Calculated properties

Crystal & Space group & System & Method & Remark & Theoretical band gap [eV] & experiment \\
\hline
Sr17Cu18CdP18 & P-3m1 & - & HSE & - & 0.3 & - \\
CdAsP & Pna2$_{1}$ & - & r2SCANh & - & 1.9 & - \\
BaCoTeO6 & P312 & - & r2SCAN+U & - & 1.9 & - \\
Sn$_{16}$Mg$_{16}$SbAs$_{16}$P$_{15}$ & C2 & - & HSEsol & - & 1.6 & - \\
monoclinic Nb$_{2}$SrO$_{6}$ & - & - & DD-r2SCANH with spin-orbit coupling & - & 5.3 & band gap 4.18 eV (powder, UV-vis diffuse reflectance absorption edge) \\
SnW & P2$_{1}$3 & - & HSE & - & 0.0 & - \\
Al$_{6}$C$_{3}$N$_{2}$ & R-3m & - & HSE & - & 0.4 & - \\
brownmillerite In$_{2}$Sr$_{2}$O$_{5}$ & Ima2 & - & r2SCAN+rVV10 & - & 1.4 & - \\
Fe10Al6B & P-31m & - & r²SCAN & - & 0.0 & - \\
RbCrUO6 & P21/c & - & r2SCAN+U & - & 1.9 & - \\
Mg$_{4}$Ca$_{7}$BaO$_{12}$ & P3m1 & - & PBE0 & - & 6.0 & - \\
chalcopyrite SnZnP$_{2}$ & - & - & an optimally tuned hybrid with spin-orbit coupling & - & 1.6 & band gap 1.45 eV (298 K) \\
Bi$_{2}$BaO$_{4}$ & C2/m & - & DD-RSH-CAM with spin-orbit coupling & - & 5.2 & - \\
Pb$_{4}$SeS$_{3}$ & R-3m & - & HSE & - & 0.8 & - \\
BeZr$_{48}$ & P-31m & no spin & r²SCAN & - & 0.0 & - \\
Pm$_{2}$SeO$_{6}$ & P2$_{1}$/c & - & DD-RSH-CAM & 4f levels left out & 6.5 & - \\